OFR2 gives Zr$_{2}$CrZn$_{3}$ (R$\bar{3}$m) a net magnetic moment of 0.00 μB/atom. DD-RSH-CAM gives Cd$_{2}$GeSiN$_{4}$ (I$\bar{4}$) a computed smallest direct gap of 3.318 eV. r2SCAN+D3(BJ) gives Al4P3As (R3m) (remark: doubtful: it includes the strain energy of another functional's geometry) a formation energy of -0.69 eV/atom. r2SCAN+rVV10 predicts that Au2RuBr6 (R-3) (remark: without LO-TO splitting) has a highest zone-center phonon frequency of 226 cm-1. PET-OMAD-S+D3(BJ) (machine-learned potential) gives K$_{2}$MgTe$_{2}$ (Ibam) a shear modulus (Hill average) of 7.34 GPa, a Young's modulus (Hill average) of 19.67 GPa, a Poisson's ratio (Hill average) of 0.341, a longitudinal speed of sound in a polycrystal of 2.959 km/s, a transverse speed of sound in a polycrystal of 1.455 km/s and an elastic Debye temperature of 149.8 K. Measurements on Sn0.125Ge0.875 (alloy, diamond cubic, biaxially strained, Fd-3m) find a highest zone-centre phonon of 295 cm⁻¹ (film, 125 K, Raman spectroscopy). LDA gives ordered Sn$_{0.125}$Ge$_{0.875}$ (P$\bar{4}$m2) (remark: without LO-TO splitting) a highest zone-center phonon frequency of 279 cm-1. HSE06 predicts that ordered InAs$_{0.25}$P$_{0.75}$ (Pm$\bar{3}$m) has a volume of 21.2 Å³/atom. PBEsol predicts that BeCu$_{2}$SiS$_{4}$ (I$\bar{4}$2m) has an elastic constant C33 of 137.6 GPa, an elastic constant C44 of 57.83 GPa, a Poisson's ratio (Hill average) of 0.306, a longitudinal speed of sound in a polycrystal of 6.429 km/s, a transverse speed of sound in a polycrystal of 3.400 km/s and an elastic Debye temperature of 446.2 K. PBEsol gives Mg2Ge4TeS2Se3 (Cm) a transverse speed of sound in a polycrystal of 2.539 km/s and an elastic Debye temperature of 303.6 K. r2SCAN predicts that Sc$_{2}$ZnO$_{4}$ (R3m) (at a pressure of 12 GPa) has a computed band gap of 3.16 eV. HSE06 predicts that L12 TiIr3 (Pm-3m) has a computed band gap of 0.00 eV. HSE06 gives Sc2AlN3 (Pmmm) a density of 4.235 g/cm³, a mean distance to the nearest neighbour of 2.146 Å, a lattice constant a of 3.075 Å, a lattice constant b of 4.393 Å, a lattice constant c of 9.225 Å and a mean distance from the Al site to its 6 nearest neighbours of 2.154 Å. HSE06 predicts that ordered BaS$_{0.25}$Se$_{0.75}$ (R$\bar{3}$m) has a volume of 35.6 Å³/atom. HSE06 predicts that NaInTe2 (P-4m2) has a lattice constant a of 4.519 Å, a lattice constant c of 7.501 Å, a density of 4.261 g/cm³ and a mean distance to the nearest neighbour of 2.876 Å. PET-MAD-S 1.6 (machine-learned potential) gives Ga$_{7}$PAs$_{4}$Sb$_{2}$ (R3m) a mean lattice thermal conductivity at 300 K of 19.00 W/(m K), a lattice thermal conductivity across the c axis at 300 K of 22.14 W/(m K), a lattice thermal conductivity along the c axis at 300 K of 12.71 W/(m K) and a mean lattice thermal conductivity at 300 K with a single isotope of each element of 19.40 W/(m K). r2SCAN predicts that LiNbO3-type ZnTiO3 (R3c) (-0.8% uniaxial strain along [1-100]) has a lowest optical phonon at the zone centre (negative if imaginary) of 128.1 cm⁻¹, a mean electronic relative permittivity of 5.514 and a long-wavelength refractive index (mean over directions) of 2.348.